DFT results

When monoclinic Cd₈ZrTi₃O₁₆ (space group P2, monoclinic) is calculated with DFT (PBEsol), the volume is 13.3 Å³/atom.
When DyAgAu4 (space group I-4m2) is calculated with r2SCAN meta-GGA, the volume is 19.8 Å³/atom.
We ran GFN1-xTB (tight binding) on orthorhombic Rh₁₄SiGe (space group Fmm2, orthorhombic) and found that its volume is 14.2 Å³/atom.
We ran PET-MAD-S 1.6+D3(BJ) (machine-learned potential) on monoclinic WMoSSe₃ (space group Pm, monoclinic) and found that its volume is 20.1 Å³/atom.
When Ta11TiSn2Pb2 (space group C2) is calculated with DFT (PBEsol), the volume is 18.4 Å³/atom.
We ran r2SCAN meta-GGA on orthorhombic AgAlSnSe₄ (space group Imma, orthorhombic) and found that its volume is 24.1 Å³/atom.
We ran r2SCAN+rVV10 on hexagonal RbMnBr₃ (space group P6₃/mmc, hexagonal) (remark: not the ground state) and found that its volume is 30.5 Å³/atom. As measured, RbMnBr3 (P63/mmc) has a volume of 31.55 Å³/atom (diffraction).
When tetragonal HfZr₂C₃ (space group I4/mmm, tetragonal) is calculated with SevenNet-l3i5 (machine-learned potential), the volume is 13.0 Å³/atom.
When monoclinic FeRuPd₆Ni₄ (space group C2/m, monoclinic) is calculated with HSE06 hybrid DFT, the volume is 13.9 Å³/atom.
When monoclinic Bi₅SbTe₄S₅ (space group Cm, monoclinic) is calculated with r2SCAN+D3(BJ), the volume is 30.0 Å³/atom.
When rhombohedral CsBiSTe (space group R3m, rhombohedral) is calculated with MACE-MPA-0 (machine-learned potential), the volume is 36.6 Å³/atom.
We ran r2SCAN meta-GGA on tetragonal SrMgBi₂ (space group I4/mmm, tetragonal) and found that its volume is 32.2 Å³/atom.